Within r²SCAN, Pd$_{2}$CuAg (space group P4/mmm) is found to have a bulk modulus B of 154 GPa. When BaSe (Fm-3m) is measured, the band gap is 3.58 eV. rock-salt barium selenide was studied in PBE0, where its E$_{g}$ (PBE0) equals 3.51 eV. Al$_{7}$CrTa$_{16}$O$_{48}$ (space group Cmmm) was studied in r²SCAN, where its volume equals 11 Å³ per atom. Si$_{22}$BAsO$_{48}$ (space group C2) was studied in r²SCAN, where its shear modulus of elasticity equals 45 GPa and its Young's modulus E equals 101 GPa. Within r²SCAN, LaO(O$_{2}$) (space group P$\bar{4}$m2) is found to have a magnetic moment of 0.0 Bohr magnetons per atom. Fe5Pt4Au (space group P4/m) was studied in r²SCAN, where its magnetic moment equals 1.7 Bohr magnetons per atom. Within a fit to the RPA's screening (on r2SCAN's bands), Ba$_{3}$GaN$_{3}$ (space group P6$_{3}$/m) is found to have a range-separation parameter of 1.23 Å⁻¹. Within HSE, Sr2GaTaO6 (space group I4/m) is found to have a calculated E$_{gap}$ of 5.7 eV. ordered Ga$_{0.5}$Al$_{0.5}$As (space group P6$_{3}$mc) was studied in HSE, where its magnetic moment equals 0.0 Bohr magnetons per atom. Li$_{2}$As$_{7}$Te$_{12}$ (space group Cm) was studied in r²SCAN, where its density equals 5.76 g/cm^3, its cohesive energy equals 2.53 eV atom⁻¹ and its density of states at the Fermi level equals 0.307 per eV per atom. Within r²SCAN, PbSm2ZrO7 (space group P4122) is found to have a volume of 14 Å³ per atom. the Ti$_{5}$Fe$_{2}$Ru$_{8}$Sn$_{2}$Si$_{3}$ (1 1 6) surface (space group I4/mmm) was studied in r2SCAN+rVV10, where its work function equals 4.1 eV. Within r²SCAN, RbLuO$_{2}$ (space group R$\bar{3}$m) is found to have a shear modulus of elasticity of 58 GPa and a Young's modulus E of 144 GPa. Within HSE, Zn4PS2Cl (space group I-4) is found to have a calculated E$_{gap}$ of 3.0 eV. YBiO (space group P4/nmm) was studied in r²SCAN (remark: with spin-orbit coupling), where its decomposition energy ΔE$_{d}$ (compound minus competing phases) equals 134 meV atom⁻¹. In the lab, YAlO3 (Pnma) shows a size of the birefringence of 0.017 (single crystal, at 589 nm) and a refractive index of 1.938 (at 589 nm). Within r2SCAN, of the electrons alone, at long wavelengths, YAP (yttrium orthoaluminate) is found to have a birefringence of 0.032 and a refr. index of 1.960. Within HSEsol, HfZrN2IBr (space group Pm) is found to have a magnetic moment of 0.0 Bohr magnetons per atom. Within r2SCAN+rVV10, Ba$_{3}$MgCdSb$_{2}$Te$_{2}$ (space group R3m) is found to have a calculated E$_{gap}$ of 1.1 eV. Be4TeS3 (space group Pmn21) was studied in derived from a search for surface states (r2SCAN) (remark: may differ on a face or cut of like energy), where its fraction of the bulk semilocal band gap retained at the surface equals 90 %. Within HSE, delafossite AuAlO$_{2}$ (space group R$\bar{3}$m) is found to have a calculated E$_{gap}$ of 1.7 eV. Within r²SCAN, helium in an interstitial position in Ni$_{6}$Ru$_{2}$Al$_{7}$Si$_{2}$ (space group P$\bar{3}$1m) is found to have an E$_{bind}$ (single He interstitial) of -2.03 eV, an excess volume of the cell with one added He atom over the pristine cell of 4.6 Å3 and a Δμ$_{tot}$ of the cell upon incorporation of a single He atom of 0.00 μ_B. CoInTe$_{2}$ (space group C2) was studied in HSE, where its calculated E$_{gap}$ equals 0.6 eV. Within HSE, Cd$_{3}$S$_{2}$BrCl (space group P2$_{1}$3) is found to have a calculated E$_{gap}$ of 3.3 eV. Sc6V24C25 (space group C2/m) was studied in r²SCAN, where its volume equals 10 Å³ per atom. Within r²SCAN, HfTaC2 (space group Fd-3m) is found to have a volume of 12 Å³ per atom. Within r2SCAN+U, YCuO3 (space group P63/mmc) is found to have a magnetic moment of 0.0 Bohr magnetons per atom. Within r²SCAN, Sn$_{7}$Nb$_{12}$O$_{44}$ (space group P$\bar{1}$) is found to have a heat of formation of -2.5 eV atom⁻¹. Within evGW0, Mg$_{4}$RuBr$_{4}$Cl$_{6}$ (space group C2/m) is found to have a calculated E$_{gap}$ of 3.7 eV. TlLa$_{4}$AlTiTa$_{4}$O$_{20}$ (space group P$\bar{1}$) was studied in r²SCAN, where its magnetic moment equals 0.0 Bohr magnetons per atom. Within r²SCAN, the VBO$_{4}$ (1 0 0) surface (space group I$\bar{4}$) is found to have an E$_{ads}$ of H$_{2}$O (r2SCAN) of -0.53 eV, an E$_{ads}$ of NH$_{3}$ (r2SCAN) of -1.19 eV and a r2SCAN adsorption energy difference (H$_{2}$O minus NH$_{3}$) of 0.66 eV. Within r²SCAN, CaYCoRuSi2 (space group P-4m2) is found to have a shear modulus of elasticity of 58 GPa and a Young's modulus E of 141 GPa. Within r²SCAN, the ScZr$_{4}$Co$_{2}$Ni$_{3}$Sn$_{5}$ (1 1 $\bar{2}$) surface (space group C2) is found to have a surface energy of 1.7 J/m².